Computed values

* L12 Pt3In (space group #221), +0.8% isotropic strain within the (111) plane: LDA volume 15.7 Å³ per atom [experimental value: unstrained Pt3In (Pm-3m): volume 15.86 Å³/atom (diffraction)]
* tetragonal ordered ScTa0.5Nb0.5Ge (space group #115): PBEsol (remark: doubtful: the cell is unstable against strain in DFT) elastic constant C11 112.5 GPa, elastic constant C12 180.2 GPa, elastic constant C13 74.60 GPa, elastic constant C33 248.7 GPa, elastic constant C44 65.78 GPa